With GGA-PBEsol, we obtain for beta-AgAlO2 ((001)-plane biaxial strain: -1%) a computed bandgap energy of 0.80 eV. Measurements on unstrained AgAlO2 (Pna21) find a band gap of 2.83 eV.
With HSE, we obtain for Rb2VBr5 [I4mm, No. 107] a net magnetization of 0.25 μB per atom.
Calculations on Ru3CuGa4 [R-3m, No. 166] (pressurized to 4 GPa) with MACE-MPA-0 (machine-learned potential) yield a cell volume per atom of 13.5 Å³/atom.
With r²SCAN, we obtain for Pb4CdS2Se3 [R3m] (at 8 GPa) a computed bandgap energy of 0.44 eV.
Calculations on NiCo2Cu2Al [Imm2, No. 44] with r²SCAN yield an E_form of 0.01 eV/atom.
With HSE, we obtain for EuCa6 [R-3, No. 148] ((0001)-plane biaxial strain: +1.2%) a net magnetization of 1.19 μB per atom.
With SCAN+rVV10, we obtain for CoIn3 [P42/mnm] a computed bandgap energy of 0.00 eV.
Calculations on Mg2CuAl [P6_3/mmc, No. 194] with AM05 yield a cell volume per atom of 17.3 Å³/atom.
Calculations on NaYIn2I6 [R3, No. 146] with SevenNet-l3i5 (machine-learned potential) yield a K_0 of 8 GPa.
Calculations on C6H16ClN [P31c, No. 159] (pressurized to 2 GPa) with rVV10 yield a lowest q = 0 optical phonon frequency ν_opt (minus sign if imaginary) of 57.13 1/cm.
Calculations on Zr2IrNi3Si4 [P-4m2, No. 115] with r²SCAN yield a lattice parameter a of 3.846 Å, a lattice constant c of 9.439 Å, a density of 7.888 g/cm3 and a mean NN distance of 2.386 Å.
With SevenNet-0 (machine-learned potential), we obtain for Li2BaNb2O7 [I4/mmm] a cell volume per atom of 12.6 Å³/atom.
Calculations on InAl3BSb5 [R3m, No. 160] with HSE yield a DOS within ~0.2 eV of E_F of 0.020 states/eV per atom.
With MS-PBEl, we obtain for Co2Pt7 [P-31m, No. 162] (at the lattice parameters of Rh2Pt7) a computed bandgap energy of 0.00 eV.
With mBEEF, we obtain for Ga5N2P2Sb [R3m, No. 160] (remark: doubtful: it includes the strain energy of another functional's geometry) an E_form of -0.10 eV/atom.
Calculations on Ru2CoNiAl4 [Immm, No. 71] with HSE (remark: doubtful: it includes the strain energy of another functional's geometry) yield an E_form of -0.79 eV/atom.
Calculations on MgMoN2 [P6_3/mmc, No. 194] with r2SCANh yield a cell volume per atom of 9.6 Å³/atom. As measured, it has a volume of 9.68 Å³/atom (298 K, diffraction).
With r²SCAN, we obtain for TiNiCu2 [F-43m] a density of 7.907 g/cm3, a mean NN distance of 2.516 Å, a lattice parameter a of 5.812 Å and a shortest distance between nickel and a neighbouring atom of 2.516 Å.
Calculations on TaCo [Pm-3m, No. 221] with HSE (remark: not the ground state) yield a net magnetization of 0.96 μB per atom.
Calculations on Al2NP [R3m, No. 160] ((10-10)-plane biaxial strain: -0.8%) with rev-vdW-DF2 yield a R(589 nm) of 25.28 %, a 589 nm refractive index of 3.010, an Im(ñ) at 589 nm of 0.178, a 193 nm refractive index of 2.163 and an Im(ñ) at 193 nm of 2.071.
Calculations on HfMo6P4 [P-6m2, No. 187] with SG4 yield a DOS within ~0.4 eV of E_F of 0.673 states/eV per atom.
Calculations on Cu4AgAl5 [P4/mmm, No. 123] with r²SCAN yield an E_form of -0.13 eV/atom.
Calculations on Sr2Pt6Si [C2/m, No. 12] (+3% axial strain along [100] at fixed cross-section) with MACE-MPA-0 (machine-learned potential) yield an E_strained − E_unstrained of 9.709 meV atom⁻¹ and a longitudinal stress in uniaxial tension (+) or compression (−) of 5.259 GPa.
Calculations on S [Pm-3m, No. 221] with GGA-PBEsol yield a DOS within ~0.2 eV of E_F of 0.442 states/eV per atom.
Calculations on LaRhNiSnSb [P4/nmm, No. 129] with HSE yield a computed bandgap energy of 0.00 eV.
Calculations on CaSn2Te3 [P-3m1, No. 164] ((0001)-plane biaxial strain: -2%) with PET-OMat-S (machine-learned potential) yield a cell volume per atom of 32.6 Å³/atom.
With rev-vdW-DF2, we obtain for CdI2-type HfTe2 (+0.8% [11-20] uniaxial strain) a DOS within ~0.2 eV of E_F of 0.287 states/eV per atom, a Fermi velocity averaged over the Fermi surface of 4.477 10⁵ m/s, an E_strained − E_unstrained of 0.349 meV atom⁻¹ and a longitudinal stress in uniaxial tension (+) or compression (−) of 0.536 GPa.
Calculations on Ca2Ir3Si [R-3m] with rSCAN yield a DOS within ~0.2 eV of E_F of 0.563 states/eV per atom.
Calculations on Fe5Co6Pb [Immm, No. 71] with HSE yield a net magnetization of 2.17 μB per atom.
With MS2, we obtain for Zr2Sn [I4/mcm, No. 140] a DOS within ~0.2 eV of E_F of 0.457 states/eV per atom.
With r²SCAN, we obtain for V6WSi [Pm-3, No. 200] a ν_H of 0.324, a longitudinal wave velocity of the polycrystalline aggregate of 6.338 km s⁻¹, a transverse elastic wave velocity in the polycrystal of 3.235 km s⁻¹ and a Debye temperature from elastic constants of 453.6 K.
Calculations on VSn4S4Se6 [P3m1, No. 156] with r2SCAN+rVV10 yield a cell volume per atom of 24.0 Å³/atom.